Computed values

Calculations on MoWC in Pca21, no. 29 with DFT (r2SCAN) yield a shear modulus of 166.8 GPa and a Young's modulus of 428 GPa.
Calculations on InRhEu in Pnma, no. 62 with DFT (r2SCAN) yield a magnetic moment of 2.32 μB per atom. When InRhEu (Pnma) is measured, the saturation moment per atom is 2.233 μB (4 K, magnetisation at 5.5 T).